First-principles data

| Formula | Space group | System | Functional | Remark | Result | measured |
|---|---|---|---|---|---|---|
| hexagonal InN | - | (11-20) slab, thickness t = 3.5 Å | GGA-PBEsol | - | electron affinity 4.45 eV | InN (P63mc): electron affinity = 5.8 eV |
| PtGe2 | Pnnm, No. 58 | - | GGA-PBEsol | - | lattice constant a 5.780 Å; lattice constant b 6.205 Å; lattice constant c 2.919 Å; density 10.80 g/cm³; mean distance to the nearest neighbour 2.500 Å; shortest distance between two atoms 2.500 Å | a = 5.779, b = 6.197, c = 2.914 Å (diffraction, on the paper's own axes) |
| Pt3ZnO6 | Cmmm, No. 65 | neutral Pt vacancy (4-fold site), 30-atom host supercell | HSE | - | calculated widest gap near the Fermi level 1.635 eV; calculated gap between filled and empty levels 0.000 eV; net spin moment of the cell 1.998 μB; largest spin moment on one atom 0.474 μB | - |
| PbS | P63mc, No. 186 | - | r²SCAN | - | volume 27.8 Å³ per atom | PbS (Fm-3m): volume = 25.91 Å³/atom (150 K, diffraction) |
| SiGe | R-3m | - | HSE | - | calculated band gap 1.01 eV | Si0.5Ge0.5 (alloy, amorphous): optical gap = 1.43 eV (film, hydrogenated a-Si,Ge:H, about 50 at.% Ge, magnetron sputtered, Tauc plot) |
| GeTiO3 | R-3, No. 148 | two-dimensional (2D) nanosheet, number of layers: 1 | rev-vdW-DF2 | - | cleavage energy 0.18 J/m² | - |
| BaS2 | C2/c, No. 15 | (010) slab, thickness t = 4.8 Å | PBE+D4 | - | ionization energy 5.28 eV | - |
| CaAl2SnO6 | R-3, No. 148 | - | GGA-PBEsol | - | formation energy -2.71 eV per atom | - |
| PbBrI | R3m, No. 160 | two-dimensional (2D) nanosheet, 3-layer | rev-vdW-DF2 | doubtful | electron affinity 4.05 eV | - |
| LaY2LuO6 | P3m1, No. 156 | neutral native Lu interstitial, 30-atom host supercell | GGA-PBEsol | - | largest shift of a host atom 0.362 Å | - |
| Si4Ge3C | P-43m, No. 215 | B at the Si position, site fraction 1/16 | GGA-PBE | - | substitution energy 0.84 eV | - |
| Hf3ZrSe8 | P2/m, No. 10 | - | GGA-PBEsol | doubtful: the gap is so narrow that the bands may be crossed or inverted | calculated smallest direct gap 0.316 eV | - |